Simulation summary

formula  space group  case  theory  elastic Debye temperature [K]  expt.
cubic BaZrO3  Pm-3m  -  r2SCAN meta-GGA  543.1  Debye temperature 544 K (from elastic constants, ultrasonic pulse echo)
SrCa  R-3m  -  PET-OMat-S (machine-learned potential)  152.3  -
SnSi5  Cmc2_1  -  GFN1-xTB (tight binding)  363.9  -
wurtzite cadmium selenide  -  -  DFT (PBEsol)  178.8  Debye temperature 181 K
Al2PAs  R3m  -  DFT (PBEsol)  442.8  -
Ag2CaO2  C2/c  -  revPBE  193.3  -
In2GaPAs2  Cm  -  MACE-MPA-0 (machine-learned potential)  254.6  -
wurtzite cadmium telluride  -  initial space group Cmc21  DFT-LDA  163.5  CdTe (F-43m): Debye temperature 160 K (calorimetric, limit T to 0 K)
GaBSb2  P3m1  -  DFT (PBEsol)  300.0  -
In2Ga3AlP6  Cm  -  GFN1-xTB (tight binding)  348.1  -
GaAlPN  Pmm2  -  PET-OMat-S (machine-learned potential)  552.3  -
AlB2-type tungsten diboride  P6/mmm  -  BLYP  516.0  -
HfWO4  P4/mmm  -  DFT (PBE)  478.1  -
Hf2GeSn  R3m  -  DFT (PBE)  235.5  -
In2GaSb3  Imm2  -  PET-OMat-S (machine-learned potential)  194.0  -
chalcopyrite lithium gallium telluride  -  -  DFT (PBEsol)  176.7  -